Simulation summary

Within MACE-MPA-0 (machine-learned potential), monoclinic LuYTa<sub>2</sub>O<sub>8</sub> (P2, no. 3) is found to have a volume of 13 Å³ per atom.
Within MACE-MPA-0 (machine-learned potential), Sn2Si3C5 (R3m) is found to have a shear modulus (Hill average) of 57.08 GPa, a Young's modulus (Hill average) of 143.8 GPa, an elastic constant C11 of 195.1 GPa, an elastic constant C12 of 59.98 GPa, an elastic constant C13 of 39.01 GPa and an elastic constant C33 of 234.2 GPa.
Within optB86b-vdW, monoclinic Mg<sub>3</sub>Cd<sub>4</sub>SeTe<sub>6</sub> (Cm, no. 8) (remark: doubtful: it includes the strain energy of another functional's geometry) is found to have a formation energy of -0.6 eV per atom.
Within PBE+D3(BJ), VW2NbS8 (Pmm2) (+2% uniaxial strain along [100]) is found to have a lattice constant a of 3.252 Å, a lattice constant b of 11.91 Å, a lattice constant c of 5.490 Å, a density of 5.997 g/cm³, a mean distance to the nearest neighbour of 2.391 Å and a shortest distance from V to its first shell of neighbours of 2.360 Å.
Within r2SCAN meta-GGA, hexagonal ordered Hf<sub>0.5</sub>Ti<sub>0.5</sub>N (P-6m2, no. 187) (remark: doubtful) is found to have a mean Fermi velocity of 4.222 10⁵ m/s.
tetragonal TaTe<sub>4</sub> (tantalum tetratelluride) (P4/mcc, no. 124) was studied in SCAN, where its volume equals 30 Å³ per atom. When TaTe4 (P4cc) is measured, the volume is 28.89 Å³/atom (diffraction).
A nanosheet of ordered Sn<sub>0.5</sub>Ge<sub>0.5</sub>S (+0.75% uniaxial strain in its plane, at right angles to a shortest lattice vector) was studied in DFT-LDA, where its ionization potential equals 5.1 eV.
D022 tantalum trialuminide (I4/mmm, no. 139) (+1% uniaxial strain along [001]) was studied in EAM (force field), where its volume equals 17 Å³ per atom. Experiment gives unstrained TaAl3 (I4/mmm) a volume of 15.75 Å³/atom (293 K, diffraction).
Within MACE-MPA-0 (machine-learned potential), Ti2N2O (Cmc21) is found to have a lowest optical phonon at the zone centre (negative if imaginary) of 79.79 cm⁻¹.
A nanosheet of Zr<sub>2</sub>PtSe<sub>6</sub> was studied in BLYP, where its theoretical smallest direct gap equals 0.952 eV.
trigonal Ba<sub>3</sub>SrNb<sub>2</sub>O<sub>9</sub> (P-3m1, no. 164) (-1.5% biaxial strain in the (0001) plane) was studied in DFT-LDA (remark: doubtful), where its hole mass (harmonic mean over directions) equals 1.633 m_e.
half-Heusler TiPtGe (+0.8% biaxial strain in the (001) plane) was studied in GLLB-SC, where its theoretical band gap equals 1.4 eV.